Computed values

formula	space group	case	functional	remark	result	measured
SbO2IF8	#14	external pressure of 4 GPa	HSE06+D3(BJ)	without LO-TO splitting	top zone-centre optical mode 897 cm^-1	-
Ag2MgSiO4	I-4	-	DFT-HSE06	-	average electron effective mass 0.40 mₑ	-
C28H14Cl2N4	#2	+2.25% biaxial strain parallel to (001)	r2SCAN+D3(BJ)	doubtful: the gap is so narrow that the bands may be crossed or inverted	calculated bandgap 0.11 eV	-
Al6AsSb5	Pmm2	-	DFT-PBEsol	-	volume per atom 28.2 Å^3/atom	-
SrO6Br2	#15	in the BaO6Br2 lattice	TPSS	-	m_h* (harmonic average over directions) 4.153 mₑ	-
Sr2IrGe	#160	-	MACE-MPA-0 (machine-learned potential)	-	lowest q = 0 optical phonon frequency ν_opt (minus sign if imaginary) 72.49 cm^-1	-
Hf3Ru4Zn	R-3m	+2% biaxial strain in the (0001) plane	DFT-HSE06	-	D(E) averaged from about 0.2 eV below to about 0.2 eV above E_F 0.333 states/eV per atom; E_strained − E_unstrained 13.85 meV atom⁻¹; mean in-plane stress (negative in compression) 6.983 GPa	-
TaTiW2	#131	-	PET-OMat-S (machine-learned potential)	-	formation energy from the elements 0.00 eV per atom	-
Ta2MoOs	#225	-	AM05	-	D(E) averaged from about 0.2 eV below to about 0.2 eV above E_F 0.266 states/eV per atom; average electron speed at the Fermi level 5.001 10⁵ m/s	-
Al4PAsSb2	#38	external pressure of 1 GPa	DFT-r2SCAN	-	a 4.133 Å; unit-cell parameter b 8.263 Å; c lattice constant 11.71 Å; mass density 3.796 g cm⁻³; mean nearest-neighbor separation 2.481 Å; avg. NN distance at the Al site (4 neighbors) 2.535 Å	-
Ti3TaC2N2	#166	+2.25% biaxial (10-10) strain at constant perpendicular cell length	GFN1-xTB (tight binding)	-	E_strained − E_unstrained 15.66 meV atom⁻¹; mean in-plane stress (negative in compression) 11.36 GPa	-
CuMn3Ag2	#6	-	PET-OMat-S (machine-learned potential)	doubtful	bulk modulus 87 GPa	-
Ca2CdSb2	#36	-	WC	-	calculated bandgap 0.00 eV	-
K2SI3Br3	#42	-	WC	-	average electron effective mass 0.25 mₑ	-
RuIr	#164	-3% biaxial (0001) strain at constant perpendicular cell length	WC	-	average electron speed at the Fermi level 5.474 10⁵ m/s	-
TiCr2NbO8	#21	in the TiV2NbO8 lattice	DFT-HSE06	-	largest on-site spin moment 2.552 Bohr magnetons	-
Ti9In2GaN3	#164	-	PBEsol+DMFT	-	largest screened d-shell local moment in the paramagnetic phase 0.279 Bohr magnetons; largest instantaneous d-electron local moment 1.618 Bohr magnetons; quasiparticle mass renormalisation 1.327	-
ScAgZn6	Cmmm	Cmmm order	DFT-PBEsol	-	formation energy from the elements -0.12 eV per atom	-
Mo8Cr	#139	-1% biaxial strain parallel to (001)	DFT-HSE06	-	D(E) averaged from about 0.2 eV below to about 0.2 eV above E_F 0.435 states/eV per atom	-
Cu4Cd3PbBi4	#215	-	DFT-PBEsol	-	D(E) averaged from about 0.4 eV below to about 0.4 eV above E_F 0.341 states/eV per atom	-
Hf5Ag3	P4/mmm	-	DFT (LDA)	-	D(E) averaged from about 0.2 eV below to about 0.2 eV above E_F 0.651 states/eV per atom	-
Sr2CuPBi	P21/m	-	r2SCAN+SOC	-	D(E) averaged from about 0.2 eV below to about 0.2 eV above E_F 0.563 states/eV per atom	-
SmFe2C2	#139	+3% biaxial strain parallel to (100)	DFT-PBEsol	-	volume per atom 12.0 Å^3/atom	-
MgCu2-type ZrFe2	-	-0.5% biaxial strain parallel to (001)	AM05	-	total magnetic moment per atom 0.98 μ_B/atom	unstrained ZrFe2 (Fd-3m): saturation moment per atom = 1.153 μB (single crystal, 4.2 K, saturation magnetization)